Computed values

Crystal  Symmetry  System  experiment  Functional  Result
PbSnSeTe  P4/mmm  -3% biaxial strain in the (001) plane  -  MACE-MPA-0 (machine-learned potential)  strain energy 20.47 meV atom⁻¹; mean biaxial stress (tension positive) -3.750 GPa
MgTiO3  R-3c  -  MgTiO3 (R-3): volume 10.25 Å³/atom (diffraction)  PBEsol  volume 10.2 Å^3/atom
tetragonal LiInO2  -  -  band gap 4.0 eV (tetragonal, powder, UV-vis diffuse reflectance)  LDA  computed band gap Eg 2.04 eV
LaYGa2O6  P4/mmm  at 12 GPa  -  PBE  electron effective mass 0.54 mₑ
LaIr3Si2  P6/mmm  on the lattice of LaIr3Ge2  -  PBEsol  DOS within ~0.2 eV of EF 0.371 states/eV per atom
awaruite (Ni3Fe)  -  -  C12 148 GPa (298 K), C44 124 GPa (298 K), ordered moment 2.99 μB (Cu3Au type, for Fe, ordered state)  optB86b-vdW  elastic stiffness constant C12 168.0 GPa; elastic stiffness constant C44 139.5 GPa; maximum local spin moment 2.837 Bohr magnetons; Poisson's ratio (Voigt–Reuss–Hill average) 0.292; longitudinal wave velocity of the polycrystalline aggregate 6.242 km/s; polycrystalline transverse sound velocity 3.385 km/s
Be2NiZnAl2  Pm  -  -  PBE  volume 13.3 Å^3/atom
Cu2InGaSe4  I-4  +3% biaxial strain in the (001) plane  -  PBE  out-of-plane strain ε⊥ for the (001) orientation -3.687 %
PdHfO3  R-3  +3% uniaxial strain along [0001]  -  PBE  volume 13.0 Å^3/atom
Ge5Si3C2  R3m  +3% biaxial strain in the (0001) plane  -  PBEsol  DOS within ~0.2 eV of EF 0.099 states/eV per atom; mean biaxial stress (tension positive) 4.893 GPa
Co3NiSi4  R3  -1.5% uniaxial strain along [1-100]  -  PBE  volume 10.9 Å^3/atom
Ta2AsP  Imm2  -  -  PBEsol  a-axis length 3.350 Å; unit-cell parameter b 3.391 Å; lattice parameter c 11.45 Å; density 11.94 g/cm3; mean nearest-neighbour distance 2.537 Å